| formula | symmetry | theory | remark | result | observed |
|---|---|---|---|---|---|
| mcbirneyite (copper(II) orthovanadate) | - | r2SCAN+U | without scattering by spins | lattice thermal conductivity along the a axis at 300 K from the Boltzmann transport equation with r2SCAN+U 3.25 W/(m·K); b-axis κL at 300 K from the phonon BTE with r2SCAN+U 2.22 W/(m·K); r²SCAN+U Boltzmann transport lattice thermal conductivity κ_lat along [001] at 300 K 3.33 W/(m·K); largest principal value of the r2SCAN+U BTE lattice thermal conductivity tensor at 300 K 4.18 W/(m·K); average κL at 300 K without isotope scattering (r2SCAN+U, phonon BTE) 2.91 W/(m·K) | - |
| CaSnO3 | R-3 | HSE06 | - | theoretical band-gap energy 4.80 eV | band gap 4.4 eV (powder, optical absorption) |